We ran r2SCAN+rVV10 on CoFeS4 (P21/c) and found that its theoretical density is 4.88 g cm⁻³, its energy above the lowest-energy combination of other phases is 23 meV atom⁻¹, its energy of cohesion is 4.22 eV per atom and its density of states at the Fermi level is 0.13 per eV per atom.
When Be1 Mg3 Se5 Zn1 (P1, no. 1) is calculated with r2SCANh, the calculated Eg (direct) is 3.71 eV, the theoretical density is 3.84 g cm⁻³ and the energy above the lowest-energy combination of other phases is 31 meV atom⁻¹.
We ran r²SCAN on Ni3 W1 (Pmmn, no. 59) and found that its calculated E_gap is 0.0 eV.
We ran r²SCAN on Ca2 Fe1 Mn1 O5 (Pmc21, no. 26) and found that its theoretical density is 4.08 g cm⁻³, its energy above the lowest-energy combination of other phases is 10 meV atom⁻¹ and its energy of cohesion is 5.45 eV per atom.
When brucite Mg(OH)2 (P-3m1) is calculated with vdW-DF-cx, the net spin moment is 0.0 μB per atom.
When Cr1 K1 Mn1 Se2 (Cccm, no. 66) is calculated with r²SCAN, the calculated Eg (direct) is 1.11 eV.
When Cr1 O1 (C2, no. 5) (start: HSE06) is calculated with spin-polarised G0W0 from HSE06 (with PBE+U's spin-orbit coupling added), the G0W0(HSE06) quasiparticle gap including SOC is 3.31 eV, the energy separation between spin-up and spin-down conduction band minima from one-shot GW on HSE06 with spin-orbit interaction is 0.00 eV and the separation between the CBM and the lowest empty d state in spin-orbit-corrected one-shot GW starting from HSE06 is 0.00 eV.
We ran r²SCAN on BaSrF4 (P21/c) and found that its average volume per atom is 17 Å^3/atom.
We ran r2SCAN+U on Be1 Mn1 O4 Si1 (P21, no. 4) and found that its theoretical density is 3.42 g cm⁻³ and its energy above the lowest-energy combination of other phases is 33 meV atom⁻¹.
When F4 Fe1 K1 (P-6m2, no. 187) is calculated with r2SCAN+U, the calculated Eg (direct) is 4.29 eV.
When F6 Pb2 Zn1 (Cmce, no. 64) is calculated with HSE, the calculated Eg (direct) is 6.09 eV.
We ran r²SCAN on Rh1 Si1 (P4/mmm, no. 123) and found that its average volume per atom is 13 Å^3/atom. In experiments on Rh1 Si1 (P21/c), the volume is 13.04 Å³/atom (diffraction).